Simulation summary

When tetragonal Au2InSi3 (P-4m2) is calculated with MS2, the computed electronic band gap is 0.00 eV. We ran r²SCAN+rVV10 on rhombohedral NiAgAl2 (R3m) and found that its computed electronic band gap is 0.00 eV. When tetragonal SrZrN2 (P4/nmm) is calculated with PBEsol, the computed electronic band gap is 1.18 eV. We ran LAK on triclinic TlGa3Te4S4 (P1) and found that its computed electronic band gap is 0.63 eV. When rhombohedral CdPbF6 (R-3) (biaxially strained by +1.5% in the (0001) plane) is calculated with DD-RSH-CAM, the computed electronic band gap is 7.57 eV. Experimentally, Mg2Si (Fm-3m) has a band gap of 0.77 eV (cubic). When cubic Mg2Si (Fm-3m) is calculated with LAK, the computed electronic band gap is 0.84 eV. We ran PBEsol on tetragonal Zn2SnGeAs4 (I-4) (remark: doubtful: the gap is so narrow that the bands may be crossed or inverted) and found that its computed electronic band gap is 0.03 eV. When unstrained BaF2 (Fm-3m) is measured, the band gap is 10.6 eV. We ran PBE0 on cubic BaF2 (Fm-3m) (-1% biaxial strain in the (001) plane) and found that its computed electronic band gap is 9.68 eV. As measured, unstrained CuSbS2 (Pnma) has a band gap of 1.4 eV (powder, diffuse reflectance). When chalcostibite CuSbS2 (Pnma) (+3.6% strain along the [100] axis, no transverse cell relaxation) is calculated with TPSSh, the computed electronic band gap is 1.43 eV. When rhombohedral AlRhH6 (R-3m) is calculated with PBEsol, the computed electronic band gap is 0.00 eV. We ran PBEsol on rhombohedral Ga4Al3N4As3 (R3m) and found that its computed electronic band gap is 0.00 eV. We ran HSE06 on Ga2Al2N3P (P3m1) and found that its computed electronic band gap is 0.00 eV. When orthorhombic Sc3As2S (Immm) (biaxially strained by -1% in the (100) plane) is calculated with HSE06, the computed electronic band gap is 0.00 eV. When trigonal Pd3MgIn2 (P-3m1) is calculated with LDA, the computed electronic band gap is 0.00 eV. When tetragonal Cs2PbCl4Br2 (I4/mmm) is calculated with LDA, the computed electronic band gap is 0.43 eV. We ran DD-RSH-CAM on monoclinic NaLaTi2O6 (C2/m) and found that its computed electronic band gap is 7.15 eV. When monoclinic YNbS4 (C2/c) is calculated with HSE06, the computed electronic band gap is 0.96 eV. Experimentally, HfPd2Al (L2_1, Fm-3m) has a band gap of 0 eV (a metal, no gap). We ran HISS on hexagonal HfPd2Al (P6_3/mmc) and found that its computed electronic band gap is 0.00 eV. When tetragonal Ge2C (I-4m2) is calculated with HSE06 (remark: doubtful), the computed electronic band gap is 0.44 eV. We ran DD-r²SCANH on trigonal Mg2Ga2S5 (P-3m1) and found that its computed electronic band gap is 3.13 eV. We ran LDA on tetragonal NbAgGa2 (P4/mmm) and found that its computed electronic band gap is 0.00 eV. We ran HSE06 on tetragonal Nb2Mo2VCr3C4 (I4mm) and found that its computed electronic band gap is 0.00 eV. We ran HSE06 on hexagonal YAuO2 (P6_3/mmc) and found that its computed electronic band gap is 3.65 eV. We ran PBEsol on tetragonal Y4RuAg3 (P4/mmm) and found that its computed electronic band gap is 0.00 eV. When monoclinic In3AlSb3As (Cm) is calculated with HSE06, the computed electronic band gap is 0.68 eV. We ran r²SCAN+SOC on orthorhombic WMoIrCo (Pmmm) (biaxially strained by -1.2% in the (001) plane) and found that its computed electronic band gap is 0.00 eV. In the lab, unstrained Nb3Ge (Pm-3n) shows a band gap of 0 eV (a metal, no gap). We ran HSE06 on A15 Nb3Ge (uniaxial strain ∥ [001]: +3%) and found that its computed electronic band gap is 0.00 eV. Experimentally, unstrained Bi2Te2S (R-3m) has a band gap of 0.22 eV (polycrystal, from the Seebeck coefficient against temperature). We ran GW (G0W0 from HSE06) on tetradymite (Bi2Te2S) (applied [1-100]–[0001] shear of +1.12%) and found that its computed electronic band gap is 0.77 eV. In the lab, ZrSe2 (P-3m1) shows a band gap of 1.12 eV (single crystal, optical absorption). When hexagonal ZrSe2 (P6_3mc) is calculated with LDA, the computed electronic band gap is 0.37 eV. When SrPdSb (P-6m2) (+1% uniaxial strain along [1-100]) is calculated with HSE06, the computed electronic band gap is 0.00 eV. When orthorhombic AgInSTe (I2_12_12_1) is calculated with PBEsol+D3(BJ), the computed electronic band gap is 0.39 eV. We ran HSE06 on Cd2SnO4 (Imma) (on the lattice of Mg2SnO4) and found that its computed electronic band gap is 2.49 eV.